formula; symmetry; case; measured; method; remark; result
L12 TaRh3; -; -; -; GGA-PBE; -; incompressibility 263 GPa
Sn2PbSi5; Cmm2, No. 35; -; -; r²SCAN; -; near-Fermi-level density of states (DOS, window half-width ≈ 0.2 eV) 0.047 states/eV per atom
IrCo2Ni; P2_1/m, No. 11; -; -; PET-OMat-S (machine-learned potential); -; "G_VRH 108.7 GPa; VRH-averaged elastic modulus E 276.5 GPa; Poisson's ratio from the Hill-averaged bulk and shear moduli 0.272; longitudinal wave velocity of the polycrystalline aggregate 5.198 km/s; polycrystalline transverse sound velocity 2.911 km/s; Debye temperature from elastic constants 422.1 K"
tetragonal MoO2; -; +3.6% uniaxial deformation along [001]; -; WC; doubtful; "near-Fermi-level density of states (DOS, window half-width ≈ 0.2 eV) 0.290 states/eV per atom; degree of spin polarisation around E_F 55.59 %"
Ni3Cu3Al2; R-3m, No. 166; -; -; MACE-MPA-0 (machine-learned potential); -; "elastic constant C11 273.5 GPa; elastic constant C12 115.0 GPa; elastic constant C13 69.47 GPa; elastic constant C33 280.5 GPa; elastic constant C44 39.74 GPa"
rutile HfO2; P4_2/mnm, No. 136; -; HfO2 (P21/c): volume 11.53 Å³/atom (diffraction); CHGNet 0.3.0 (machine-learned potential); -; average volume per atom 13 Å3/atom
In2AsN; P-4m2; -; -; GGA-PBEsol; -; average Fermi velocity 2.922 10⁵ m/s
SrTiO3; R3m, No. 160; lattice parameters set to BaTiO3 values; unstrained SrTiO3 (perovskite): band gap 3.2 eV (approximate value); GW (G0W0 from PBE); -; calculated band gap 4.5 eV
Na4TeO5; P-1, No. 2; at 8 GPa; -; HSE06@PBE; -; calculated band gap 4.1 eV
rock-salt CsBr; Fm-3m, No. 225; -; "a = 7.23 Å (β, rock-salt); CsBr (phase not stated): density 4.44 g/cm³ (cubic)"; r²SCAN; -; "crystallographic density D_x 3.607 g/cc; ⟨d_NN⟩ 3.659 Å; lattice parameter a 7.318 Å; avg. NN distance at the Br site (6 neighbors) 3.659 Å"
Ba2ScNbO6; P4/mmm, No. 123; -; -; LDA; -; calculated E_g (direct) 0.664 eV
NiSi; Pmmn, No. 59; -; "c = 4.698 Å (powder XRD, on the paper's own axes); NiSi (Pnma): density 5.92 g/cm³"; GGA-PBE; -; "length of lattice vector c 4.721 Å; crystallographic density D_x 6.153 g/cc; ⟨d_NN⟩ 2.357 Å"
ZrPtS4; P3m1, No. 156; -; -; GW (G0W0 from LDA); -; calculated band gap 1.1 eV
Sr2SeSO2; Cc, No. 9; +1% equibiaxial strain in (001); -; GGA-PBEsol; -; "lattice parameter a 15.23 Å; b-axis length 8.341 Å; length of lattice vector c 9.736 Å; crystallographic density D_x 4.166 g/cc; ⟨d_NN⟩ 2.021 Å; minimum first-shell distance around S 1.707 Å"
spinel Zr3N4; -; -; "Zr3N4 (cubic Th3P4 type, I-43d): band gap 1.6 eV (direct; spectroscopy combined with theory, soft X-ray spectroscopy)"; LDA; -; calculated E_g (direct) 0.670 eV
Tl2Ba2CuO6; I4/mmm; +2.25% biaxial strain in the (100) plane; -; MACE-MPA-0 (machine-learned potential); -; "E(ε) − E(0) 6.625 meV atom⁻¹; mean in-plane stress (negative in compression) 2.777 GPa"
rutile TiO2; P4_2/mnm, No. 136; +2.25% equibiaxial strain in (001); -; r²SCAN; -; "E(ε) − E(0) 11.34 meV atom⁻¹; mean in-plane stress (negative in compression) 7.849 GPa"
GeSi2; C2/m, No. 12; +3% equibiaxial strain in (001); -; PW91; -; average volume per atom 23 Å3/atom
ZrMo2O8; P-3m1, No. 164; -; ZrMo2O8 (C2/c): volume 13.00 Å³/atom (diffraction); LDA; -; average volume per atom 15 Å3/atom
TiSn3S4Se4; Cm, No. 8; +1.5% uniaxial deformation along [100]; -; PET-OMAD-S (machine-learned potential); -; average volume per atom 24 Å3/atom
ordered CdSe0.5Te0.5; P3m1, No. 156; +0.8% equibiaxial strain in (0001); -; bond-order (force field); -; average volume per atom 31 Å3/atom
SrAl2HfO6; P4/mmm; -; -; GGA-PBEsol; doubtful; harmonic average of the effective mass of holes over crystal directions 1.775 m0
GeS; R3m; -0.75% biaxial strain in the (0001) plane; unstrained GeS (Pnma): smallest direct gap 1.6 eV (single crystal, room-temperature absorption); r²SCAN; doubtful: it relaxed to a cell whose proportions differ from the given one's by over 8%; calculated E_g (direct) 0.798 eV
ordered WSe1.5S0.5; -; atomically thin sheet, +2.4% equibiaxial in-plane strain; -; GGA-PBE; -; "harmonic average of the effective mass of holes over crystal directions 2.151 m0; E(ε) − E(0) 15.68 meV atom⁻¹; mean in-plane 2D stress (positive = tensile) 3.265 N/m"